Computed values

Sr$_{2}$GdReO$_{6}$ (Fm-3m) by PBE+U => maximum atom-resolved spin moment 6.870 μB
K3Sb2Cl9 (P321), +3% biaxial strain in the (0001) plane by HSE06@PBE => theoretical lowest direct band-gap energy E$_{dir}$ 3.517 eV
arsenic pentafluoride (AsF$_{5}$) (I4/m) by DFT-LDA (remark: doubtful: it relaxed to a cell whose proportions differ from the given one's by over 8%) => volume 11.3 A^3/atom [experiment: AsF5 (P63/mmc): volume 15.42 Å³/atom (diffraction)]
Ga$_{4}$NPAs$_{2}$ (P-42m), at 2 GPa by SevenNet-0 (machine-learned potential) => volume 19.2 A^3/atom
tungsten trioxide (WO$_{3}$) (P4/nmm), +1.5% shear strain between [001] and [110] by WC (remark: doubtful) => m$_{e}$* 0.24 m0 [experiment: unstrained WO3 (P21/c): electron mass 0.9 m_e (298 K, approximate value)]
FeIr$_{3}$ (Pm-3m) by SevenNet-l3i5 (machine-learned potential) => bulk modulus B$_{0}$ 286 GPa
ScGa3Al2N6 (P3m1), at 8 GPa by PET-OMat-S (machine-learned potential) => volume 11.3 A^3/atom
vaterite calcium carbonate (Ama2 model), +1% biaxial strain in the (001) plane by DFT (PBE) => strain energy per atom 0.570 meV atom⁻¹, ⟨σ$_{∥}$⟩ (tension positive) 0.894 GPa
Cd$_{3}$HgTe$_{4}$ (P3m1) by B3PW91 => theoretical lowest direct band-gap energy E$_{dir}$ 1.335 eV [experiment: Cd0.75Hg0.25Te (alloy, F-43m): optical gap 1.03 eV (film, electrodeposited, annealed at 300 C, optical absorption)]
ZrWSiN (R3m), at 20 GPa by revPBE => density of electronic states g(E) within roughly 0.2 eV on either side of the Fermi level 0.554 states/eV per atom, Fermi velocity averaged over the Fermi surface 3.994 10⁵ m/s
SnSiO$_{4}$ (Ima2) by DFT (PBE) => theoretical lowest direct band-gap energy E$_{dir}$ 2.355 eV
Ta$_{2}$VNb$_{3}$C$_{6}$ (C2/m) by PET-OMAD-S (machine-learned potential) => volume 10.7 A^3/atom